Simulation summary

[PET-OMat-S+D3(BJ) (machine-learned potential)] Zn2SeTe (Pm, no. 6): K0 = 54 GPa
[r²SCAN] CdLi3 (Fm-3m, no. 225): V/N = 18.4 Å^3/atom
[PBEsol] fcc Pb: V/N = 29.9 Å^3/atom; vs expt.: volume 30.33 Å³/atom (diffraction)
[TPSS] V2S5 (Cmmm, no. 65), at 1.5 GPa: DOS within ~0.2 eV of EF = 0.460 states/eV per atom, electron spin polarization in an energy window around EF = 9.57 %, maximum local spin moment = 0.701 μB
[PBEsol] CuNiCo (I4mm, no. 107): V/N = 10.7 Å^3/atom
[PET-MAD-S 1.6+D3(BJ) (machine-learned potential)] GaAl3B2N6 (P1, no. 1) (remark: without LO-TO splitting): ω_max(Γ) = 921 cm⁻¹
[PBE] FeCl2 (P4_2/mnm, no. 136), -1.6% biaxial strain in the (001) plane (remark: not the ground state): unit cell dimension a = 5.850 angstrom, c = 3.630 angstrom, crystallographic density Dx = 3.389 g/cc, average nearest-neighbor distance = 2.452 angstrom, minimum first-shell distance around Cl = 2.452 angstrom, distance from Cl to its farthest first-shell neighbor = 2.488 angstrom; vs expt.: unstrained FeCl2 (lawrencite, R-3m): density 3.212 g/cm³ (X-ray)
[PBEsol] In2Ti4CN (P-3m1, no. 164), +3% uniaxial strain along [11-20], other dimensions held: average nearest-neighbor distance = 2.314 angstrom, minimum first-shell distance around In = 2.994 angstrom, distance from In to its farthest first-shell neighbor = 3.187 angstrom
[GFN1-xTB (tight binding)] BN (P-6m2, no. 187), +1% biaxial strain in the (0001) plane: lowest optical-branch frequency at the BZ center (negative for an imaginary mode) = 12.22 cm⁻¹
[r²SCAN] Os2KS6 (Fd-3m, no. 227), at 2 GPa: calculated band gap Eg = 0.00 eV
[PET-OMat-S (machine-learned potential)] Nb2Ta2HfN5 (R-3m, no. 166): elastic modulus C44 = 152.0 GPa
[PBE0@PBE] Al4TeSe2S (P3m1, no. 156): calculated minimum vertical band gap = 2.806 eV